Simulation summary

Task: estimate the PBE0 result for rock-salt AgBr (r²SCAN-relaxed geometry).
Answer: theoretical lowest direct bandgap 4.44 eV
Experimentally, AgBr (phase not stated) has a smallest direct gap of 4.44 eV (4.2 K, exciton peak plus binding energy, optical absorption).

Q: What does revPBE give for rock-salt NaBr?
A: The theoretical lowest direct bandgap is 4.15 eV.
As measured, it has a band gap of 7.1 eV.

Q: What does G₀W₀@HSE06 give for monoclinic CsBiGeS₄ (space group P2₁/c, no. 14) (using the r2SCAN-rVV10 relaxed structure)?
A: The theoretical lowest direct bandgap is 3.26 eV.

Q: What does HSEsol give for monoclinic CrF₂ (space group P2₁/c, no. 14)?
A: The theoretical lowest direct bandgap is 3.86 eV.